DD-PBE0 run on Cd₂Mg₃O₇Zn₂ (space group Cm, No. 8) finished: calculated widest gap near the Fermi level = 3.045 eV, calculated gap between filled and empty levels = 3.045 eV
HSE run on GeSi₂Sn (space group I2₁2₁2₁, No. 24), Pb at the Si position (next to 2 Ge and 2 Si), 1 in 16 finished: calculated widest gap near the Fermi level = 0.707 eV, calculated gap between filled and empty levels = 0.707 eV
optB88-vdW run on La₂O₅Sr₂ (space group Cmce, No. 64), Ba at the La position, 1 in 8 (remark: doubtful: the moment doesn't fit the electron count, so bands are partly filled on this k-mesh) finished: calculated widest gap near the Fermi level = 3.485 eV, calculated gap between filled and empty levels = 0.000 eV
r2SCAN+D3(BJ) run on C₆NH₆Br₃ (space group P2₁/m, No. 11), neutral H vacancy (site 3 of 5), 32-atom cell finished: calculated widest gap near the Fermi level = 2.275 eV, calculated gap between filled and empty levels = 2.275 eV
r²SCAN run on M-yttrium orthotantalate (space group C2/c, No. 15), Cu at the Ta position, 25% Cu finished: calculated widest gap near the Fermi level = 3.049 eV; vs measured: undoped YTaO4 (C2/c): band gap = 5.0 eV (transmittance)
LAK run on Ge2Si (space group C2) finished: calculated widest gap near the Fermi level = 1.368 eV, calculated gap between filled and empty levels = 1.368 eV
r2SCAN+D3(BJ) run on Br₂O₅Sb₄ (space group P2₁/c, No. 14) finished: calculated widest gap near the Fermi level = 2.709 eV, calculated gap between filled and empty levels = 2.709 eV; vs measured: band gap = 3.4 eV (powder, UV-vis absorption edge)
CAM-B3LYP run on Cd₃SeTe₃Zn (space group Pmm2, No. 25), Sb at the Cd position (next to 1 Se and 3 Te), 1 in 12 (remark: doubtful) finished: calculated widest gap near the Fermi level = 3.183 eV